crystal  space group  method  volume [A^3/atom]  measured
tetragonal LaCu$_2$Ge$_2$  I4/mmm, tetragonal  DFT-r2SCAN  18.1  -
rock-salt InTe  -  DFT-r2SCAN  30.2  volume = 29.22 Å³/atom (diffraction)